Calculated properties

Q: What does HSE06 give for ScPd7Ge2 (I4/mmm) (remark: doubtful: it includes the strain energy of another functional's geometry)?
A: The formation enthalpy is -0.83 eV/atom.

Task: estimate the vdW-DF3-opt1 result for neutral oxygen in an interstitial position (O_{i}) in VW2CN2 (P3m1) (24-atom cell).
Answer: electronic DOS in a window of about ±0.4 eV centered on the Fermi energy 0.366 states/eV per atom

Q: What does PET-MAD-S 1.6 (machine-learned potential) give for Sc6In2N (Fm-3m)?
A: The shear modulus (VRH average) is 46.90 GPa, the E_VRH is 116.4 GPa, the single-crystal elastic constant C11 is 118.1 GPa, the single-crystal elastic constant C12 is 53.10 GPa, the single-crystal elastic constant C44 is 59.98 GPa and the Hill-averaged Poisson ratio is 0.241.

Q: What does PBEsol give for the (101) surface of Cr2Fe5 (I4/mmm) (8.4 Å film) (remark: doubtful)?
A: The electron work function is 4.20 eV.

Task: estimate the PBEsol result for Sc4IrRh3Pt4Zn4 (P-43m).
Answer: formation enthalpy -0.83 eV/atom

Task: estimate the r²SCAN+rVV10 result for a copper dopant on a palladium site (Cu_{Pd}) (site 2 of 4) in LaY2Pd9 (P4/mmm) (1 in 18).
Answer: electronic DOS in a window of about ±0.4 eV centered on the Fermi energy 0.270 states/eV per atom

Task: estimate the r²SCAN+D3(BJ) result for a neutral nitrogen-site vacancy (V_{N}) (site 1 of 3) in Y2Sc3AlN6 (C2) (48-atom cell, from the pure elements).
Answer: E_form 3.64 eV

Task: estimate the r2SCAN result for RbKZnGe (Amm2).
Answer: formation enthalpy -0.19 eV/atom

Task: estimate the SOGGA result for Te substituting for As (site 2 of 3) in Ga5Al2PAs6 (I-4m2) (1 in 12) (remark: doubtful: it includes the strain energy of another functional's geometry).
Answer: substitution energy 1.08 eV

Task: estimate the PBEsol result for an isolated sheet of SbSeO (C2) (4 layers).
Answer: electron affinity 3.77 eV

Task: estimate the PET-MAD-S 1.6 (machine-learned potential) result for a neutral silver-on-palladium antisite defect (Ag_{Pd}) in PdAg3 (P63/mmc) (24-atom cell, Pd-rich).
Answer: E_form 0.24 eV

Task: estimate the N12 result for Ag3PSe4 (P-43m).
Answer: electronic DOS in a window of about ±0.4 eV centered on the Fermi energy 0.209 states/eV per atom

Task: estimate the PBEsol result for a neutral Co-on-Pd antisite in FeCoPdNi (P4mm) (32-atom cell, from the pure elements).
Answer: E_form -0.03 eV

Experimentally, YVO3 (Pnma) has an ordered moment of 1.72 μB (low-temperature perovskite phase (below 75 K), single crystal, for V, neutron diffraction magnetic refinement).
Q: What does r²SCAN+rVV10 give for YVO3 (Pnma)?
A: The maximum local spin moment is 1.614 Bohr magnetons.

Q: What does r2SCAN give for a boron dopant on a carbon site (B_{C}) in Nb3SiC (Cmcm) (1 in 6)?
A: The electronic DOS in a window of about ±0.4 eV centered on the Fermi energy is 0.405 states/eV per atom.

Task: estimate the r2SCAN result for a sodium dopant on a silver site (Na_{Ag}) in Ag2InSnTe4 (I-42m) (1 in 8).
Answer: electronic DOS in a window of about ±0.4 eV centered on the Fermi energy 0.267 states/eV per atom